First-principles data

compound; space group; case; theory; remark; result; expt.
NbNBr; P3m1, no. 156; -; rev-vdW-DF2; -; average volume per atom 17.9 Å³ per atom; -
Al₃GaP₂As₂; Pm, no. 6; -; PBEsol; -; conduction-band effective mass 0.20 mₑ; -
W5Mo2; I4/mmm; -; PET-MAD-S 1.6 (machine-learned potential); -; average volume per atom 15.9 Å³ per atom; -
AgCs₂SbCl₆; P4/mmm, no. 123; P4/mmm order with 33% unlike pairs; PBEsol; -; energy relative to the Fm3̄m ordering 48.37 meV/atom; -
rutile GeO₂; -; -1.6% uniaxial strain along [100]; WC; -; calculated energy band gap 1.05 eV; unstrained GeO2 (rutile, P42/mnm): band gap 4.68 eV
CrPS4; C2/m; no spin; optB88-vdW; -; energy relative to the FM-initialized state 541.1 meV per Cr atom; -
Mo₂SeTe₃; P3m1, no. 156; -; PBE+D2; -; conduction-band effective mass 0.47 mₑ; -
ZnGeO₃; R3c, no. 161; on the lattice of ZnSnO3; PBEsol; -; "average nearest-neighbor distance 1.946 angstrom; mean Ge-site bond distance (CN = 6) 2.050 angstrom"; -
Cu; Fm3̄m, no. 225; -; PET-OMAD-S (machine-learned potential); -; average volume per atom 11.3 Å³ per atom; volume 11.81 Å³/atom (diffraction)
InBP2; R3m; -3.6% biaxial strain in the (0001) plane, other dimensions held; PBE; -; "D(E) averaged from about 0.2 eV below to about 0.2 eV above EF 0.175 states/eV per atom; mean Fermi speed 4.195 10⁵ m/s; E(ε) − E(0) 26.84 meV/atom; avg. in-plane stress (+ = tension) -6.378 GPa"; -
HfZrS₄ (hafnium zirconium sulfide); -; two-dimensional crystal, +1.2% uniaxial strain along a shortest lattice vector; PBE; -; in-plane strain perpendicular to the loading direction -0.228 %; -
Hf₃S₂Se₃Te; P3m1, no. 156; -; PBE+SOC; doubtful; D(E) averaged from about 0.2 eV below to about 0.2 eV above EF 0.146 states/eV per atom; -
intermetallic CuMg; Pm3̄m, no. 221; -; r2SCAN+D3(BJ); -; average volume per atom 14.8 Å³ per atom; -
intermetallic CrPb; P6₃/mmc, no. 194; -; PBE; "not the ground state; doubtful"; mean Fermi speed 4.310 10⁵ m/s; -
Mo₃WS₈ (molybdenum tungsten sulfide); Imm2, no. 44; +1.5% uniaxial strain along [100]; PBE+D3(BJ); doubtful; conduction-band effective mass 0.61 mₑ; -
intermetallic Nb₂W₂Mo₃; R3m, no. 160; -; PBEsol; -; D(E) averaged from about 0.2 eV below to about 0.2 eV above EF 0.804 states/eV per atom; -
1T-PtSe₂; -; -; r²SCAN; doubtful: it includes the strain energy of another functional's geometry; enthalpy of formation -0.42 eV/atom; -
HfNiSi₂ (hafnium nickel silicide); Pmn2₁, no. 31; +1.5% biaxial strain in the (001) plane; LDA; -; D(E) averaged from about 0.2 eV below to about 0.2 eV above EF 0.296 states/eV per atom; -
Ruddlesden-Popper TiSr₂O₄; I4/mmm, no. 139; -; GW (G0W0 from PBE); -; calculated energy band gap 3.83 eV; band gap 3.5 eV (powder, UV-Vis against BaSO4)
Tl₅HgVO₆ (thallium mercury vanadium oxide); P3̄1c, no. 163; -; PBE+U; -; highest spin magnetic moment among all atomic sites 0.000 μB; -
Pb₃ZnTe₄ (lead zinc telluride); Cmmm, no. 65; -; HSE06; -; calculated energy band gap 0.00 eV; -
MnRhNiSn; F-43m; -; r²SCAN; -; "D(E) averaged from about 0.2 eV below to about 0.2 eV above EF 0.695 states/eV per atom; mean Fermi speed 4.304 10⁵ m/s; degree of spin polarisation around EF -45.26 %; highest spin magnetic moment among all atomic sites 3.921 μB"; -
W₂S₃Se; -; two-dimensional crystal, +1% biaxial strain in its plane; PBE0@PBE; -; calculated direct band gap 2.787 eV; -
Ta2O5; Cmmm; +2% biaxial strain in the (100) plane; PBEsol; -; "maximum first-shell Ta–neighbour separation r_max 2.235 angstrom; strain perpendicular to the (100) plane -1.371 %"; -